Simulation summary

Task: estimate the r2SCAN result for Li2Ti3N4 [R-3m].
Answer: calculated energy band gap 0.00 eV

Task: estimate the DD-r2SCANH with spin-orbit coupling result for InAl4N5 [I-4m2].
Answer: calculated energy band gap 4.14 eV
Experimentally, Al0.8In0.2N (alloy, P63mc) has a band gap of 4.24 eV (film, along c, 300 K, spectroscopic ellipsometry).

Q: What does HSEsol give for KN3H [P1]?
A: The calculated energy band gap is 4.13 eV.

Q: What does GW (G0W0@r2SCAN) give for TmOsH5 [Cmcm] (remark: 4f levels left out)?
A: The calculated energy band gap is 2.49 eV.

Task: estimate the HSE06 result for TiTa2SbTe6 [Fmm2].
Answer: calculated energy band gap 0.78 eV

Task: estimate the r2SCAN+rVV10 result for C10H17 [P-1].
Answer: calculated energy band gap 2.72 eV

Task: estimate the DD-r2SCANH with spin-orbit coupling result for Tl2Ba2Mg11Sb2F34 [P-1].
Answer: calculated energy band gap 7.95 eV

Q: What does HSE06 give for P2O5 [C2/c]?
A: The calculated energy band gap is 7.20 eV.
When P2O5 (amorphous) is measured, the optical gap is 8.6 eV (UV absorption edge).

Task: estimate the optB86b-vdW result for Sc3Ir [Cmcm].
Answer: calculated energy band gap 0.00 eV

Q: What does HSE06 give for half-Heusler LiMgAs?
A: The calculated energy band gap is 2.12 eV.

Task: estimate the r2SCAN result for BaLa2CoS5 [I4/mcm].
Answer: calculated energy band gap 1.20 eV

Q: What does HSE06 give for Be4Si11H21 [P-1]?
A: The calculated energy band gap is 3.13 eV.

Q: What does HSE06 give for KSi3As3 [Cmc21]?
A: The calculated energy band gap is 1.68 eV.

Task: estimate the DD-r2SCANH with spin-orbit coupling result for ScSbO4 [Cmmm].
Answer: calculated energy band gap 4.54 eV

Task: estimate the HSE06 result for NaGe3O [R-3m].
Answer: calculated energy band gap 0.62 eV

Task: estimate the HSE06 result for ErTaO4 [P2/c] (remark: 4f levels left out).
Answer: calculated energy band gap 5.71 eV

Task: estimate the r2SCAN+rVV10 result for CsCu3Se3 [P6_3/mcm].
Answer: calculated energy band gap 0.00 eV

Q: What does PBE0 give for RbZnTiOF5 [Imma]?
A: The calculated energy band gap is 5.77 eV.

Task: estimate the HSE06 result for Cs2HgGe2 [C2/m].
Answer: calculated energy band gap 0.33 eV

Task: estimate the DD-r2SCANH with spin-orbit coupling result for ordered BeSn0.5Si0.5P2 [P-4m2].
Answer: calculated energy band gap 1.36 eV

Task: estimate the r2SCAN+rVV10 result for Sr7YO8 [Fm-3m].
Answer: calculated energy band gap 0.00 eV

Q: What does DD-r2SCANH with spin-orbit coupling give for pyrochlore Y2Hf2O7?
A: The calculated energy band gap is 5.72 eV.

Task: estimate the HSE06 result for Ag2CuTaTe4 [P-42m].
Answer: calculated energy band gap 1.87 eV

Q: What does PBE0 give for Ba7SrCaSi12O15(CN2)6N8 [P1]?
A: The calculated energy band gap is 5.59 eV.

Q: What does DD-RSH-CAM with spin-orbit coupling give for HgBe4I10 [P1]?
A: The calculated energy band gap is 5.25 eV.

Task: estimate the HSE06+D3 result for Na2S [P6_3/mmc].
Answer: calculated energy band gap 3.28 eV

Q: What does r2SCAN+rVV10 give for BaBi2O4 [P-1]?
A: The calculated energy band gap is 2.79 eV.

Task: estimate the r2SCAN result for Li2BaTe2 [Pnma].
Answer: calculated energy band gap 2.14 eV

Task: estimate the r2SCAN result for CaRhIn2 [Cmcm].
Answer: calculated energy band gap 0.00 eV

Task: estimate the HSE06 result for Al3SbTe3 [Amm2].
Answer: calculated energy band gap 1.33 eV

Task: estimate the HSE06 result for BaSr2Ca2Ge2N6 [C2/m].
Answer: calculated energy band gap 3.07 eV

Task: estimate the r2SCANh result for Sc2WO6 [Pbcn].
Answer: calculated energy band gap 4.21 eV